Calculated properties

| Crystal | Symmetry | System | Theory | Remark | Result | lab value |
|---|---|---|---|---|---|---|
| HoNiSb | No. 216 | at the r²SCAN equilibrium geometry | DD-RSH-CAM | 4f levels left out | calculated least direct gap 1.35 eV | - |
| L12 ZrRh3 | No. 221 | - | B3LYP | - | formation energy -0.91 eV/atom | - |
| iron oxychloride | No. 59 | - | vdW-DF2 | - | spin moment of Fe 3.38 μB | - |
| HfAu3 | No. 59 | - | r2SCAN+D3 | - | volume 17.7 Å³/atom | - |
| Y211 | No. 62 | - | HSEsol | - | calculated band gap 3.71 eV | - |
| cubic barium stannate | No. 221 | - | SCAN | - | volume 14.1 Å³/atom | volume = 13.87 Å³/atom (diffraction) |
| bcc vanadium | - | - | r2SCANh | - | lattice constant a 2.989 Å | a = 3.027 Å (298 K) |
| rock-salt EuTe | Fm-3m | - | vdW-DF2 | without LO-TO splitting | highest zone-center phonon frequency 96 cm-1 | EuTe (Fm-3m): highest zone-centre phonon = 110 cm⁻¹ (at 5 K, by far-infrared transmission, on a film) |
| Lu | P63/mmc | - | HSE06+D3 | - | net magnetic moment 0.64 μB/atom | - |
| Tl2O | R-3m | - | DFT (r2SCAN) | - | cohesive energy 2.99 eV per atom | cohesive energy = 2.69 eV per atom (heats of formation) |
| B2 TiNi | Pm-3m | - | revTPSS | - | formation energy -0.34 eV/atom | formation enthalpy = -15.9 kcal/mol (CsCl type, 298 K) |
| zinc selenide | - | - | AM05 | - | formation energy -0.67 eV/atom | formation enthalpy = -39.1 kcal/mol, or -0.848 eV/atom (stilleite, 298 K) |
| Mg3Al2Si3O12 | No. 230 | - | r2SCAN+rVV10 | - | cohesive energy 6.25 eV per atom | - |
| gamma-nickel orthosilicate | - | - | vdW-DF2 | - | isotropic shear modulus 83.7 GPa; isotropic Young's modulus 217 GPa; isotropic Poisson's ratio 0.297; elastic constant C11 289 GPa; elastic constant C12 123 GPa; elastic constant C13 123 GPa | shear modulus = 106 GPa (spinel, single crystal, 298 K), C11 = 366 GPa (single crystal, 293 K, Brillouin spectroscopy), C12 = 155 GPa (single crystal, 293 K, Brillouin spectroscopy); Ni2SiO4 (olivine, Pnma): Poisson's ratio = 0.29 (single crystal, 298 K, Hill average of single-crystal constants, Brillouin scattering) |
| Ba8Sn4S15 | Pca21 | - | DFT (r2SCAN) | - | cohesive energy 4.45 eV per atom | - |
| awaruite (FeNi3) | - | - | DFT (r2SCAN) | - | elastic constant C33 296 GPa; elastic constant C44 146 GPa; elastic constant C66 146 GPa | C44 = 124 GPa (298 K) |
| scheelite-type europium(II) tungstate | - | - | RPBE | - | formation energy -2.52 eV/atom | - |
| BaNd2ZnO5 | No. 140 | - | B3LYP | 4f levels left out | calculated band gap 5.00 eV | - |
| rock-salt silver bromide | No. 225 | - | revTPSS | - | longitudinal speed of sound 2.93 km/s; transverse speed of sound 1.11 km/s; Debye temperature 125 K | longitudinal speed of sound = 2.9 km/s, Debye temperature = 140 K (calorimetric, fit at T near theta/2) |
| Ba4B11O20F | No. 36 | - | SCAN | - | calculated least direct gap 5.55 eV | - |
| LaNi12B6 | Cmc21 | - | revPBE+D3 | - | spin moment of Ni 0.00 μB | - |
| diopside (CaMgSi2O6) | C2/c | - | DFT (r2SCAN) | - | elastic constant C33 281 GPa; elastic constant C44 82.9 GPa; elastic constant C66 76.6 GPa | - |
| B1 yttrium nitride | - | - | rev-vdW-DF2 | - | volume 14.6 Å³/atom | volume = 14.50 Å³/atom (diffraction) |
| columbite cobalt niobate | - | - | DFT (r2SCAN) | - | net magnetic moment 0.33 μB/atom | - |